Computed values

## barium strontium oxide BaSrO2 (No. 123)
r2SCAN meta-GGA results
cell volume per atom: 19.4 A^3/atom

## HfRu2Cu intermetallic (No. 123), at 4 GPa
rMGGAC results
calculated band gap Eg: 0.00 eV

## Mg2HgZnSeTe3 (Amm2)
PET-OMat-S (machine-learned potential) results
speed of sound (shear waves, polycrystal): 1.713 km/s
elastic-constant Debye temperature TD: 180.2 K

## SrIn intermetallic (No. 63)
DFT (PBEsol) results
cell volume per atom: 33.7 A^3/atom

## monoclinic ScOF (No. 14), +2% biaxial strain in the (001) plane, other dimensions held
optB86b-vdW results
calculated direct gap Eg,dir: 4.461 eV

## scandium sodium vanadium oxide ScNaV2O7 (No. 5)
DFT (PBEsol) results
calculated band gap Eg: 3.11 eV

## mercury cadmium sulfide HgCdS2 (No. 160)
PET-OMAD-S (machine-learned potential) results
cell volume per atom: 25.0 A^3/atom

## GdAgS2 (R-3m)
r2SCAN meta-GGA results
remark: doubtful
hole effective mass (harmonic mean over directions): 0.347 m0

## SrBa3Au4 intermetallic (No. 156)
HSE06 hybrid DFT results
cell volume per atom: 40.7 A^3/atom

## Nb3TeBr7 (P3m1), on the lattice of Nb3TeI7
TASK results
me*: 2.85 m0

## IrPtGe2Si2 (R-3m), +2.4% biaxial strain in the (0001) plane, other dimensions held
TM results
N(E) within ~0.2 eV of EF: 0.232 states/eV per atom

## UNCl (No. 129)
HSE06+D3(BJ) results
remark: doubtful
calculated band gap Eg: 0.87 eV

## CdO (Fm-3m)
PET-MAD-S 1.6 (machine-learned potential) results
cell volume per atom: 13.0 A^3/atom
experiment: volume = 12.95 Å³/atom (diffraction)

## RhCoRu2Ni2 intermetallic (No. 8), at 16 GPa
DFT (PBEsol) results
largest Rh–ligand distance in the first coordination shell: 2.600 Å
ΔV/V: -5.042 %

## Sr2PtCoSi2 (P-4m2), +1.6% biaxial strain in the (001) plane
OFR2 results
remark: doubtful
strain energy: 4.015 meV/atom

## C13H6F3I2N (No. 19), at 4 GPa
HSE06+D3 results
calculated direct gap Eg,dir: 2.705 eV
hole effective mass (harmonic mean over directions): 1.231 m0